{"compound": "MnP-type PtGe(011) surface", "space_group": "Pnma, no. 62", "method": "r²SCAN", "work function [eV]": 4.80}
{"compound": "Nb2VPb5Te2", "space_group": "P4/mmm", "method": "r²SCAN+rVV10", "remark": "the magnetic order is undecided", "largest atomic moment [μB]": 0.22, "magnetisation [T]": 0.01, "size of the spin polarisation at Fermi level [%]": 0.00, "lead of parallel spins over the best other order [meV per magnetic atom]": 0.0}
{"compound": "Pd3B2", "space_group": "R-3c", "system": "spin-orbit: if heavy", "method": "r²SCAN", "logarithmic mean energy of the phonons that couple in r2SCAN, with any correction for spin-orbit coupling [meV]": 16.6, "product of λ and the phonons' mean square energy in r2SCAN, with any correction for spin-orbit coupling [meV²]": 260}
{"compound": "theta-Al₂O₃", "method": "HSE06", "net moment [μB per atom]": 0.00}
{"compound": "FeCrF6", "space_group": "P312", "system": "temperature: 300", "method": "HSE06", "share of the heat-carrying phonons' scattering that is by four-phonon collisions at 300 K by the Boltzmann equation in HSE06 [%]": 6.6, "free path beyond which half of the heat is carried at 300 K by the Boltzmann equation in HSE06 [nm]": 46.5}
{"compound": "KBeHCl2", "space_group": "Pnma", "system": "temperature: 300", "method": "Boltzmann equation in r²SCAN", "mean width of the phonons, as a share of their frequency, at 300 K by the Boltzmann equation in r2SCAN [%]": 8.47}
{"compound": "CaNiAl₄As₂", "space_group": "R3̄m, no. 166", "system": "spin-orbit: if heavy", "method": "r²SCAN", "resistivity at 300 K of a square wire 8 nm wide in r2SCAN, with any correction for spin-orbit coupling [μΩ cm]": 41.4}
{"compound": "cubic BaSnO3", "space_group": "Pm-3m", "method": "HSE06", "computed least direct gap [eV]": 2.95, "experimental value": "smallest direct gap 3.57 eV (cubic perovskite, single crystal, 300 K, STEM-EELS)"}
{"compound": "Mg₅Rh₆Tl", "space_group": "Immm, no. 71", "method": "r²SCAN", "shear modulus [GPa]": 66, "Young's modulus [GPa]": 169}
{"compound": "AgCrVO₃F₃", "space_group": "P2₁2₁2₁, no. 19", "method": "r²SCAN+U", "density [g/cm³]": 4.65, "energy above competing phases [meV/atom]": 33}
{"compound": "NaGa3N3H", "space_group": "P3m1", "system": "(11-20) surface", "method": "r²SCAN", "surface energy [J/m²]": 1.61}
{"compound": "GaP₂(010) surface", "space_group": "Cmc2₁, no. 36", "method": "r²SCAN", "ionization potential [eV]": 5.66}
{"compound": "La₁₇Sc₁₅O₄₈", "space_group": "P1̄, no. 2", "method": "r²SCAN", "shear modulus [GPa]": 79, "Young's modulus [GPa]": 204}
{"compound": "Sr2La2TaNbV2O12", "space_group": "Pc", "method": "r²SCAN+U", "volume [Å³ per atom]": 12.8}
{"compound": "Mg₆Cd₂SeS₇", "space_group": "I4/mmm, no. 139", "method": "r²SCAN", "bulk modulus [GPa]": 79}
{"compound": "LaB₂N₃", "space_group": "P2₁, no. 4", "method": "r²SCAN", "energy of formation [eV per atom]": -1.43}
{"compound": "ScAlZr₁₂N₁₆", "space_group": "P4/mmm, no. 123", "method": "r²SCAN", "net moment [μB per atom]": 0.00}
{"compound": "Na₂MgSiS₄(110) surface", "space_group": "I4̄2m, no. 121", "method": "r²SCAN+rVV10", "ionization potential [eV]": 4.47}
{"compound": "PtAuInBi", "space_group": "P3m1, no. 156", "method": "r²SCAN", "bulk modulus [GPa]": 99}
{"compound": "ScS₂", "space_group": "C2/m, no. 12", "method": "HSE06", "computed band gap [eV]": 1.53}
{"compound": "Li₂Ti₂CoIrSi₂", "space_group": "I4̄2d, no. 122", "system": "temperature: 900, bands: hse06, carriers: holes, doping: 19", "method": "strained cells' stresses (r²SCAN)", "longitudinal modulus, as AMSET was given it [GPa]": 315}
{"compound": "Ni4O3(O2)", "space_group": "R-3m", "method": "r²SCAN+U", "energy of formation [eV per atom]": -1.06}
{"compound": "DyRhGa5", "space_group": "P4/mmm", "method": "r²SCAN", "density [g/cm³]": 8.16, "energy above competing phases [meV/atom]": 11, "states at Fermi level [per eV per atom]": 0.25}
{"compound": "SbAs₃O₆", "space_group": "P2₁, no. 4", "method": "r²SCAN", "volume [Å³ per atom]": 16.7}